Q: What does RPBE give for face-centered cubic copper?
A: The calculated band-gap energy is 0.0 eV.
In the lab, it shows a band gap of 0 eV (a metal, no gap).